First-principles data

Y2NiAlO6 (R-3) by DFT (PBEsol) => unit-cell edge length a 5.323 Å, cell length c 12.46 Å, mass per unit volume 5.857 g/cc, nearest-neighbor distance averaged over all atoms 1.956 Å, minimum first-shell coordination distance d_min of Y 2.220 Å, longest Y–neighbour distance in the first coordination sphere 2.220 Å
HfZrO4 (Pmmn), +0.8% uniaxial strain parallel to [100] by DFT (PBEsol) => unit-cell edge length a 3.598 Å, b-axis length 3.553 Å, cell length c 10.30 Å, mass per unit volume 8.418 g/cc, nearest-neighbor distance averaged over all atoms 2.067 Å, minimum first-shell coordination distance d_min of Zr 2.068 Å
In3PAsBi (Pm), +1.6% biaxial strain parallel to (001) by DFT (PBE) => unit-cell edge length a 7.901 Å, b-axis length 4.526 Å, cell length c 10.90 Å, mass per unit volume 5.620 g/cc, nearest-neighbor distance averaged over all atoms 2.699 Å, minimum first-shell coordination distance d_min of Bi 2.898 Å
TiSn2SSe5 (P3m1), +1.5% uniaxial strain along [11-20] by r2SCAN+D3(BJ) => unit-cell edge length a 3.721 Å, cell length c 18.24 Å, mass per unit volume 5.362 g/cc, longest Se–neighbour distance in the first coordination sphere 2.695 Å, average strain perpendicular to the loading direction -0.393 %
Ni3Ag3Al2 (R3m), at 20 GPa by DFT (PBEsol) => unit-cell edge length a 4.097 Å, cell length c 20.25 Å, mass per unit volume 9.367 g/cc, nearest-neighbor distance averaged over all atoms 2.443 Å
K2ReF4Cl2 (P4/mmm) by DFT (PBE) => unit-cell edge length a 4.331 Å, cell length c 10.75 Å, mass per unit volume 3.388 g/cc, nearest-neighbor distance averaged over all atoms 2.479 Å, minimum first-shell coordination distance d_min of Cl 3.028 Å, longest Cl–neighbour distance in the first coordination sphere 3.063 Å
cubic PbVO3 (Pm-3m), AFM, alternating (001) planes by DFT (PBE) => unit-cell edge length a 3.899 Å, mass per unit volume 8.577 g/cc, nearest-neighbor distance averaged over all atoms 2.107 Å
Hg2SSe (Cm), -1.2% biaxial strain parallel to (001) by DFT (PBEsol) => unit-cell edge length a 15.54 Å, b-axis length 4.204 Å, cell length c 7.437 Å, mass per unit volume 7.868 g/cc, nearest-neighbor distance averaged over all atoms 2.574 Å, minimum first-shell coordination distance d_min of Se 2.635 Å
In8SnSiO16 (P-1), at 6 GPa by DFT (PBEsol) => unit-cell edge length a 6.378 Å, b-axis length 6.336 Å, cell length c 8.503 Å, mass per unit volume 6.721 g/cc, nearest-neighbor distance averaged over all atoms 1.982 Å, average distance from the Sn site to its 2 nearest neighbors 1.986 Å
ZnMn3O7 (R-3) by DFT (PBEsol) => unit-cell edge length a 7.507 Å, cell length c 14.31 Å, mass per unit volume 4.882 g/cc, nearest-neighbor distance averaged over all atoms 1.874 Å, minimum first-shell coordination distance d_min of O 1.844 Å, longest O–neighbour distance in the first coordination sphere 1.962 Å [expt.: a = 7.55, c = 14.22 Å (X-ray diffraction)]
α-cristobalite SiO2, +2% uniaxial strain parallel to [110] by DFT (PBE) => unit-cell edge length a 5.141 Å, cell length c 7.134 Å, mass per unit volume 2.117 g/cc, nearest-neighbor distance averaged over all atoms 1.625 Å, minimum first-shell coordination distance d_min of O 1.625 Å, longest O–neighbour distance in the first coordination sphere 1.625 Å [expt.: unstrained SiO2 (low cristobalite, P41212): density 2.3 g/cm³ (296 K); unstrained SiO2 (low-cristobalite, P41212): a = 4.97, c = 6.94 Å]
LiFePO4 (Pnma), -0.8% biaxial strain parallel to (100) by DFT (PBE) (remark: not the ground state) => unit-cell edge length a 10.49 Å, b-axis length 5.987 Å, cell length c 4.695 Å, mass per unit volume 3.553 g/cc, nearest-neighbor distance averaged over all atoms 1.700 Å, minimum first-shell coordination distance d_min of Fe 2.047 Å [expt.: LiFePO4 (olivine, Pnma): a = 10.324, b = 6.004, c = 4.694 Å (powder, Pnma setting, X-ray diffraction, on the paper's own axes); unstrained LiFePO4 (olivine, Pnma): density 3.6 g/cm³ (theoretical density)]
Y4Fe9Si5 (R3m) by DFT (PBE) => unit-cell edge length a 5.150 Å, cell length c 34.57 Å
Al2AsN (Cm), -1% biaxial strain parallel to (010) by r2SCAN meta-GGA => unit-cell edge length a 12.76 Å, b-axis length 3.583 Å, cell length c 6.057 Å, mass per unit volume 3.849 g/cc, nearest-neighbor distance averaged over all atoms 2.041 Å, minimum first-shell coordination distance d_min of N 1.879 Å
Al3AgSn (Cm), at 10 GPa by DFT (PBEsol) => unit-cell edge length a 5.040 Å, b-axis length 2.937 Å, cell length c 11.38 Å, mass per unit volume 6.115 g/cc, nearest-neighbor distance averaged over all atoms 2.734 Å, minimum first-shell coordination distance d_min of Al 2.668 Å
PbSn3O4, sheet by DFT (PBEsol) => unit-cell edge length a 4.053 Å, b-axis length 7.137 Å, nearest-neighbor distance averaged over all atoms 2.192 Å, thickness t measured between outermost atomic centres 2.411 Å
CdMnSe2 (R-3m) by DFT (PBE) => unit-cell edge length a 3.941 Å, cell length c 19.47 Å, mass per unit volume 6.188 g/cc, nearest-neighbor distance averaged over all atoms 2.761 Å
PdPtS2 (Pmm2) by DFT (PBE) => unit-cell edge length a 3.534 Å, b-axis length 6.137 Å, cell length c 10.61 Å, mass per unit volume 7.918 g/cc, nearest-neighbor distance averaged over all atoms 2.334 Å
SmVSb3 (Pbcm) by DFT (PBE) => unit-cell edge length a 13.06 Å, b-axis length 6.279 Å, cell length c 6.035 Å
AuCuSn2 (P3m1) by r2SCAN meta-GGA => unit-cell edge length a 4.256 Å, cell length c 15.87 Å, mass per unit volume 9.964 g/cc, nearest-neighbor distance averaged over all atoms 2.663 Å, minimum first-shell coordination distance d_min of Sn 2.735 Å, longest Sn–neighbour distance in the first coordination sphere 2.849 Å
Mg3Cd3Zn2S8 (C2/m) by r2SCAN meta-GGA => unit-cell edge length a 24.47 Å, b-axis length 3.717 Å, cell length c 6.459 Å, mass per unit volume 4.525 g/cc, nearest-neighbor distance averaged over all atoms 2.598 Å, lattice angle β of the conventional cell 95.06 deg
Mg6SnS4Te3 (Immm), +0.5% biaxial strain parallel to (001) by DFT (PBEsol) => unit-cell edge length a 3.907 Å, b-axis length 5.772 Å, cell length c 27.59 Å, mass per unit volume 4.140 g/cc, nearest-neighbor distance averaged over all atoms 2.665 Å, minimum first-shell coordination distance d_min of Mg 2.557 Å
GdOs2AlC (Cmcm) by PBE+U => unit-cell edge length a 4.035 Å, b-axis length 11.09 Å, cell length c 7.252 Å
AgCuSe (P4/nmm) by DFT (PBEsol) => unit-cell edge length a 4.068 Å, cell length c 6.112 Å, mass per unit volume 8.223 g/cc, nearest-neighbor distance averaged over all atoms 2.611 Å, minimum first-shell coordination distance d_min of Ag 2.693 Å, longest Ag–neighbour distance in the first coordination sphere 2.890 Å [expt.: a = 4.07, c = 6.29 Å (eucairite), density 7.91 g/cm³ (tetragonal)]
polar orthorhombic ZrO2, -1.5% uniaxial strain parallel to [010] by DFT (PBE) => unit-cell edge length a 5.351 Å, b-axis length 5.026 Å, cell length c 5.151 Å, mass per unit volume 5.909 g/cc, nearest-neighbor distance averaged over all atoms 2.069 Å, minimum first-shell coordination distance d_min of Zr 2.036 Å [expt.: ZrO2 (Pca21): a = 5.26, b = 5.068, c = 5.077 Å (diffraction, on the paper's own axes); unstrained ZrO2 (monoclinic, P21/c): density 5.65 g/cm³]
Pb3Cd2Se5 (C2/m), +2% biaxial strain in the (001) plane by r2SCAN meta-GGA => unit-cell edge length a 13.46 Å, b-axis length 6.186 Å, cell length c 9.351 Å, mass per unit volume 7.459 g/cc, nearest-neighbor distance averaged over all atoms 2.877 Å, minimum first-shell coordination distance d_min of Cd 2.786 Å
Li4Co3OF8 (Cm) by r2SCAN meta-GGA => unit-cell edge length a 9.600 Å, b-axis length 2.821 Å, cell length c 11.29 Å, mass per unit volume 4.133 g/cc, nearest-neighbor distance averaged over all atoms 1.991 Å, lattice angle β of the conventional cell 101.7 deg
TiGeO4 (P21/c), -4.5% uniaxial strain parallel to [100] by DFT (PBEsol) => unit-cell edge length a 5.142 Å, b-axis length 4.614 Å, cell length c 5.293 Å, mass per unit volume 5.243 g/cc, nearest-neighbor distance averaged over all atoms 1.888 Å, minimum first-shell coordination distance d_min of O 1.862 Å
Cs2AgGaF6 (Fm-3m) by DFT (PBEsol) => unit-cell edge length a 8.752 Å, mass per unit volume 5.522 g/cc, nearest-neighbor distance averaged over all atoms 2.212 Å
InGaAlN3 (Cmc21), at 10 GPa by DFT (PBEsol) => unit-cell edge length a 3.198 Å, b-axis length 16.79 Å, cell length c 5.216 Å, mass per unit volume 6.011 g/cc, nearest-neighbor distance averaged over all atoms 1.904 Å, minimum first-shell coordination distance d_min of Al 1.848 Å
Si2CGe (Pmm2) by DFT (PBE) => unit-cell edge length a 3.451 Å, b-axis length 3.583 Å, cell length c 5.114 Å, mass per unit volume 3.697 g/cc, nearest-neighbor distance averaged over all atoms 2.096 Å, minimum first-shell coordination distance d_min of C 1.992 Å
CdHgTe2 (P3m1) by DFT (PBEsol) => unit-cell edge length a 4.596 Å, cell length c 7.533 Å, mass per unit volume 6.847 g/cc, nearest-neighbor distance averaged over all atoms 2.816 Å